crystal, space group, system, theory, result, lab value
Rb4Te3Se, Pm, +3% biaxial strain in the (001) plane, r²SCAN, calculated E_g^dir 1.392 eV, -
C4H12Cl2PtS2, P21/c, at 0.5 GPa, HSE06+D3, calculated E_g^dir 4.086 eV, -
SrCaZnS3, "Cmcm, orthorhombic", lattice parameters set to BaCaZnS3 values, HSE12s, calculated E_g^dir 3.480 eV, -
Pb3CdSe2Te2, "R-3m, rhombohedral", +1.5% biaxial strain parallel to (11-20), DFT-LDA, calculated E_g^dir 0.804 eV, -
CaBi2O6, P-31m, +1% biaxial strain in the (10-10) plane, MN15, calculated E_g^dir 4.657 eV, -
ZrMnRhGe, "F-43m, cubic", lattice parameters set to TiMnRhGe values, r²SCAN, calculated E_g^dir 0.647 eV, -
TiRuBr6, "P-31m, trigonal", "+1% biaxial strain parallel to (0001), zero out-of-plane strain", HSE, calculated E_g^dir 1.581 eV, -
C6H9N3S2, P21, -3% biaxial strain in the (001) plane, DD-r²SCANH, calculated E_g^dir 3.866 eV, -
r-BN, -, -, B3LYP, calculated E_g^dir 6.468 eV, "BN (hexagonal layered, P63/mmc): smallest direct gap 6.36 eV (film, 300 K, photocurrent excitation spectroscopy)"
C34H26, "P-1, triclinic", 1.5 GPa, DD-RSH-CAM, calculated E_g^dir 3.270 eV, -
C8H10Se4, P21, -, DFT-LDA, calculated E_g^dir 1.410 eV, -
Li8TiSnO8, "Amm2, orthorhombic", -, DD-RSH-CAM, calculated E_g^dir 7.203 eV, -
C18Br2F10N2S2, "P21/c, monoclinic", 2 GPa, DFT-LDA, calculated E_g^dir 2.109 eV, -
BaK2GeSSe3, "P1, triclinic", lattice parameters set to BaAg2GeSSe3 values, r²SCAN, calculated E_g^dir 1.815 eV, -
AgCdHgBSe4, I-4, -, GW (G₀W₀@r²SCAN), calculated E_g^dir 0.834 eV, -
ordered Sn0.75Ge0.25Se2, "P-3m1, trigonal", -, r²SCAN, calculated E_g^dir 0.704 eV, -
Tl5HF4, "C2/m, monoclinic", -, r²SCAN, calculated E_g^dir 1.872 eV, -
C6Cl4S4, "P21/c, monoclinic", uniaxial strain ε = +2.4% along [001], vdW-DF-cx, calculated E_g^dir 1.023 eV, -
LuCuO2, "R-3m, rhombohedral", -, HSE, calculated E_g^dir 4.076 eV; hole effective mass m_h* harmonically averaged over directions 3.017 m0, -
C6H4BrNO2, "P1, triclinic", 2 GPa, DD-r²SCANH, calculated E_g^dir 5.609 eV, -
Hf2Zr2S5Se3, "Pm, monoclinic", -, DFT-LDA, calculated E_g^dir 0.367 eV, -
CH4, "I-43m, cubic", 0.5 GPa, r²SCANh, calculated E_g^dir 9.395 eV, -
C26H18N4Ni, "Cmc21, orthorhombic", 1.5 GPa, DFT-LDA, calculated E_g^dir 1.152 eV, -
Cs2InBiI6, "R3, rhombohedral", -, B3LYP, calculated E_g^dir 1.268 eV, -
Mg3BN3, "P4/mmm, tetragonal", uniaxial strain ε = +1% along [001], MS1, calculated E_g^dir 0.934 eV, -
zircon-type ScVO4, "I41/amd, tetragonal", -, M06-SX, calculated E_g^dir 4.877 eV, "optical gap 3.49 eV (77 K, lowest band of the luminescence excitation spectrum)"
urea phase IV (CH4N2O), -, 2 GPa, HSE06+D3(BJ), calculated E_g^dir 7.313 eV; hole effective mass m_h* harmonically averaged over directions 3.308 m0, -
LaInO3, "Pnma, orthorhombic", lattice parameters set to LaMnO3 values, HSE, calculated E_g^dir 5.620 eV, -
NaLiZnS2, "P3m1, trigonal", -, AM05, calculated E_g^dir 1.855 eV, "NaLiZnS2 (alloy, P-3m1): band gap 3.41 eV (UV-Vis transmission)"
Li5PS4Cl2, Amm2, -3% uniaxial strain along [010], HSE06@PBE, calculated E_g^dir 3.761 eV, -
C12H14Ru, "P212121, orthorhombic", -, r²SCAN+D3(BJ), calculated E_g^dir 3.317 eV, -
ScAu3O6, P-1, -, DD-PBE0, calculated E_g^dir 2.233 eV, -